First-principles data

CuLiRbBr4 in No. 2 | r2SCAN+rVV10 shifted to the HSE06 gap | RI (long-wavelength limit) 1.88 | high-frequency relative permittivity 3.54 | 589 nm refractive index 2.34 | long-wavelength birefringence 0.129 | double refraction for 589 nm light 0.331 | direct absorption edge (α = 1 μm⁻¹) 2.11 eV
ordered PbZr0.5Ti0.5O3 in No. 146 | r2SCAN shifted to the HSE06 gap | RI (long-wavelength limit) 2.37 | high-frequency relative permittivity 5.60 | 589 nm refractive index 2.45 | long-wavelength birefringence 0.077 | double refraction for 589 nm light 0.091 | νd 22; vs experimental value: PbZr0.5Ti0.5O3 (alloy, P4mm): refractive index = 2.54 (film, ellipsometry at 633 nm); PbZr0.5Ti0.5O3 (perovskite, P4mm): electronic permittivity = 5.64 (film, spectroscopic ellipsometry)
SrAt2 in No. 164 | r2SCAN shifted to the HSE06 gap+SOC | RI (long-wavelength limit) 2.06 | high-frequency relative permittivity 4.26 | 589 nm refractive index 2.17 | long-wavelength birefringence 0.016 | double refraction for 589 nm light 0.022 | νd 12
SbO(PO4) in C2/c | r2SCAN shifted to the HSE06 gap | RI (long-wavelength limit) 1.71 | high-frequency relative permittivity 2.94 | 589 nm refractive index 1.73 | long-wavelength birefringence 0.031 | double refraction for 589 nm light 0.032 | νd 53